Simulation summary

Formula	Space group	System	Method	Remark	Volume [Å³/atom]	lab value
InFeRh$_4$Al$_2$	P4/mmm, #123	-	MACE-MPA-0 (machine-learned potential)	not the ground state	14.5	-
SnS	P6$_3$/mmc, #194	at 1.5 GPa	MS1	-	24.2	SnS (Pnma) at ambient pressure: volume 24.19 Å³/atom (diffraction)
CaIr$_2$In$_2$	I4/mmm, #139	started as Fmmm	DFT-PBEsol	-	21.2	-
orthorhombic FeSi$_2$	-	-1.5% biaxial strain in the (100) plane	DFT-PBEsol	-	11.9	unstrained FeSi2 (Cmce): volume 12.54 Å³/atom (diffraction)
D0a MoNi$_3$	-	+2.4% biaxial strain in the (001) plane	EAM (force field)	-	12.1	unstrained MoNi3 (Pmmn): volume 11.90 Å³/atom (diffraction)
alpha-MnSO$_4$	-	-	DFT-r2SCAN	-	12.1	volume 12.09 Å³/atom (diffraction)
Sc$_2$VAsO$_8$	Amm2, #38	-	DFT-r2SCAN	-	13.0	-
VZnCd$_2$In$_3$	C2/m, #12	-	DFT-r2SCAN	-	21.0	-
In$_6$Al$_2$O	Fm$\bar{3}$m, #225	-	DFT-r2SCAN	-	22.7	-
SnP$_4$S$_7$	P$\bar{3}$m1, #164	-	SCAN+rVV10	-	18.4	-
ScAg3As2O8	C2/m	+0.8% biaxial strain in the (100) plane	DFT-PBEsol	-	13.3	-
Ag$_2$Cu$_7$	Immm, #71	-	DFT-HSE06	-	13.4	-
PtCo$_2$Ge$_4$	R$\bar{3}$m, #166	-	DFT-PBEsol	-	14.7	-
Sr2TeSe2	I4/mmm	at 2 GPa	vdW-DF-cx	-	28.7	-
Au$_8$AgSn$_2$	C2/m, #12	-1% uniaxial strain along [100]	DFT-PBEsol	-	18.2	-
PtSi2	Pnnm	-	rev-vdW-DF2	-	16.2	-
Sn$_2$Te$_3$	R$\bar{3}$m, #166	-	DFT-PBEsol	-	30.8	-
Sn8GePb7	P-4	at 1 GPa	MACE-MPA-0 (machine-learned potential)	-	36.7	-
AuGe$_4$	Ccce, #68	-	DFT-r2SCAN	-	19.0	-
Pb$_2$CdBeTe$_4$	P3m1, #156	-	DFT-r2SCAN	-	36.5	-
PuZn2	Fd-3m	-	DFT (LDA)	-	17.0	volume 19.47 Å³/atom (diffraction)
Pb$_2$Mg$_2$SeTe$_3$	P$\bar{4}$m2, #115	-	MS1	-	37.7	-
Mn$_3$Co$_2$PtCu$_2$	Fmm2, #42	-	DFT-r2SCAN	doubtful: it relaxed to a cell whose proportions differ from the given one's by over 8%	13.1	-
SnSbF5	P1	-	rev-vdW-DF2	-	16.1	-
Cd$_2$HgZn$_2$Se$_5$	R3m, #160	-	SevenNet-l3i5 (machine-learned potential)	-	27.5	-
BaSrTl$_2$I$_6$	R3, #146	+4.5% uniaxial strain along [0001]	mBEEF	-	52.4	-
ZnV2O4	I41/amd	+2% biaxial strain in the (100) plane	DFT-PBEsol	-	10.5	unstrained ZnV2O4 (Fd-3m): volume 10.62 Å³/atom (diffraction)
TiRu6Si5	Cmmm	-0.5% uniaxial strain along [010]	DFT-r2SCAN	-	12.6	-
Hf$_3$TaN	Pm$\bar{3}$m, #221	-	r2SCAN+rVV10	-	17.3	-
SnPtS4	P-4m2	-	DFT-r2SCAN	-	22.1	-
Ir$_3$AgCu$_4$	Cm, #8	-1% biaxial strain in the (001) plane	PET-OMAD-S (machine-learned potential)	-	13.1	-
Pt2NiSi	Fmmm	-	DFT-PBEsol	-	13.1	-